- Hf3Cu4Si2 in P-62m: DFT-r2SCAN unit-cell edge length a 6.266 Å, c 3.956 Å
- Sn2TiO4 in P42/mbc, Fe dopant on a Ti site, 1 of 4 replaced: DD-RSH-CAM calculated width of the largest electronic gap close to EF 1.480 eV, calculated ε(lowest unoccupied) − ε(highest occupied) 0.000 eV, total magnetic moment per cell 6 Bohr magnetons, largest atomic spin magnetic moment 4.371 Bohr magnetons [lab value: undoped Sn2TiO4 (P42/mbc): band gap 1.5 eV (powder, surface photovoltage spectroscopy)]
- spinel GeCu2O4, In dopant on a Cu site, 1 of 8 replaced: DFT-r2SCAN (remark: doubtful: the moment doesn't fit the electron count, so bands are partly filled on this k-mesh) total magnetic moment per cell 0.632 Bohr magnetons, largest atomic spin magnetic moment 0.691 Bohr magnetons
- GeTiSe3 in R-3, nanosheet, 2L: DFT-HSE06 calculated direct gap Eg,dir 0.910 eV, largest atomic spin magnetic moment 0.000 Bohr magnetons
- PtNi2Cu5 (100) in I4/mmm, 9.0 Å thick film: DFT-PBEsol (remark: doubtful) average DOS within approximately ±0.2 eV of the Fermi level 1.105 states/eV per atom
- HfIrIn in P-62m: DFT-r2SCAN unit-cell edge length a 7.690 Å, c 3.246 Å, density 14.55 g/cc, average nearest-neighbour interatomic distance 2.782 Å, minimum interatomic distance 2.704 Å
- Nb4Pd5 in I4/mmm, neutral antisite Pd on the Nb sublattice, 27-atom supercell, Pd-rich conditions: DFT-r2SCAN energy of formation -0.8 eV
- WMo8 in I4/mmm, neutral C interstitial, 27-atom cell: DFT-HSE06 average DOS within approximately ±0.4 eV of the Fermi level 0.492 states/eV per atom
- VRu2Si in P4/mmm: HISS average DOS within approximately ±0.4 eV of the Fermi level 0.207 states/eV per atom, spin polarisation near the Fermi level 93.62 %, largest atomic spin magnetic moment 1.382 Bohr magnetons
- Pd8Zn2Sb (110) in C2/m, 3.9 Å thick film: DFT-PBEsol E_surf 1.8 J m⁻²
- Rh7In3 in C2/m: DFT-HSE06 (remark: doubtful: it includes the strain energy of another functional's geometry) formation enthalpy -0.3 eV atom⁻¹
- NbWIr6 in P-6m2, neutral vacant Ir site (site 2 of 2), supercell of 24 atoms: DFT-PBEsol average DOS within approximately ±0.4 eV of the Fermi level 0.487 states/eV per atom
- Ba2MgP2 in Ibam, neutral Mg interstitial, pure-element reservoirs, 30-atom supercell: DFT-HSE06 (remark: doubtful: it includes the strain energy of another functional's geometry) energy of formation 1.9 eV
- Mg4Zn3 in R-3, neutral vacant Mg site (next to 2 Mg and 6 Zn), supercell of 28 atoms: DFT-r2SCAN average DOS within approximately ±0.4 eV of the Fermi level 0.298 states/eV per atom
- MgZnSe2 in Pna21: r2SCAN+rVV10 average volume per atom 24 Å^3/atom
- ErMnO3 in Pnma, (001) surface, 5.2 Å film: DFT-PBEsol net magnetic moment μ 1.4 μB per atom
- Ba2MgGe2O7 in P-421m, Cl substituting for O (next to 1 Ge), 1 in 14: DFT-HSE06 unit-cell edge length a 8.414 Å, c 5.784 Å, d_avg (doped site to nearest atom) 2.543 Å, change in average atomic volume 4.433 %
- HfC in P63/mmc: DFT-r2SCAN calculated bandgap energy 0.0 eV
- Zr2PdNiCu2In2 in P-4m2: DFT-PBEsol unit-cell edge length a 4.483 Å, c 6.419 Å
- Ni2ZnSn3Pb in Cm: DFT-PBEsol formation enthalpy -0.1 eV atom⁻¹
- BaSr3Sb2O in I4mm: r2SCAN+D4 (remark: doubtful: it includes the strain energy of another functional's geometry) formation enthalpy -1.9 eV atom⁻¹
- Zn3HgGe2Te8 in C2: PET-OMAD-S (machine-learned potential) polycrystalline transverse sound velocity 1.762 km s⁻¹, Debye temperature from elastic wave velocities 188.3 K
- SiO2 in Cc, Br substituting for O (site 2 of 4), 1 in 24: PBEsol+D3(BJ) (remark: doubtful: it includes the strain energy of another functional's geometry) substitution energy E_sub 5.3 eV
- Y2AgSn in P4/mmm: LDA+SOC average DOS within approximately ±0.4 eV of the Fermi level 0.823 states/eV per atom
- Hf2Au8Zn in Immm: DFT-HSE06 average DOS within approximately ±0.4 eV of the Fermi level 0.252 states/eV per atom
- CrIr7 in Fm-3m, Au dopant on an Ir site (next to 12 Ir), 1 of 28 replaced: DFT (LDA) average DOS within approximately ±0.4 eV of the Fermi level 0.892 states/eV per atom, spin polarisation near the Fermi level 11.80 %, largest atomic spin magnetic moment 1.381 Bohr magnetons
- ZrIrGa2 in Cmcm: DFT-r2SCAN unit-cell edge length a 4.235 Å, lattice parameter b 9.734 Å, c 6.449 Å, density 10.57 g/cc, average nearest-neighbour interatomic distance 2.599 Å, avg. distance from Ga to its 12 NNs 2.890 Å
- HfTi5N5 in C2/m, Zr dopant on a Ti site (site 1 of 3), 20% Zr doping: DFT-r2SCAN average DOS within approximately ±0.4 eV of the Fermi level 0.425 states/eV per atom
- LaIrGe2 (001) in Cmcm, 8.7 Å thick film: DFT-HSE06 calculated bandgap energy 0.0 eV
- ordered Hf0.5Ti2.5Si2 in P4/m: DFT-PBEsol formation enthalpy -0.8 eV atom⁻¹
- Zr2Ni2Ag in P4/mbm: DFT-HSE06 average DOS within approximately ±0.4 eV of the Fermi level 0.505 states/eV per atom
- CaCu3S3 in R-3, neutral antisite Cu on the S sublattice, pure-element reservoirs, 28-atom supercell: vdW-DF-C09 (remark: doubtful: it includes the strain energy of another functional's geometry) energy of formation 3.3 eV